Computed values

r2SCAN+D3(BJ) gives monoclinic Hf₂PtS₃SeTe₂ (Cm, No. 8) a formation energy from the elements of -1.07 eV atom⁻¹.
r²SCAN gives Cs2AuF (R-3m) a reciprocal of the direction-averaged inverse hole effective mass of 2.646 m₀.
GGA-PBEsol gives Y3CuSnS7 (P63) (+1% biaxial strain in the (0001) plane) a static k value of 17.0.
LDA gives A15 GeNb₃ a calculated band-gap energy of 0.00 eV. Experiment gives it a band gap of 0 eV (a metal, no gap).
GGA-PBEsol predicts that hexagonal AlB₆Hf₂ (P6/mmm, No. 191) has a room-temperature resistivity of 8.2 micro-ohm cm.
r2SCAN+SOC predicts that tetragonal LaPdSi (I4₁md, No. 109) has a formation energy from the elements of -1.00 eV atom⁻¹.
BEEF-vdW gives tetragonal CuMg₄Ni (I422, No. 97) a formation energy from the elements of -0.14 eV atom⁻¹.
GGA-PBEsol predicts that rhombohedral Al₆InP₇ (R3m, No. 160) has a formation energy from the elements of -0.51 eV atom⁻¹.
PBE0 predicts that rhombohedral GaInO₃ (R3c, No. 161) ((0001) in-plane biaxial strain of +0.75%) has a calculated direct band gap of 4.120 eV. Experimentally, unstrained GaInO3 (β-Ga2O3 type, C2/m) has a band gap of 3.3 eV (approximate).
GGA-PBEsol gives trigonal As₂Cd₂Ra (P3̄m1, No. 164) a bulk elastic modulus of 50 GPa.
GGA-PBEsol predicts that monoclinic ordered Sn₀.₈₇₅Ge₀.₁₂₅ (Cm, No. 8) (at 6 GPa) has a calculated band-gap energy of 0.00 eV.
LDA predicts that cubic Mn₄ScTi (F4̄3m, No. 216) has an electronic density of states near the Fermi level (within about 0.2 eV) of 1.525 states/eV per atom and a maximum local spin moment of 0.000 Bohr magnetons.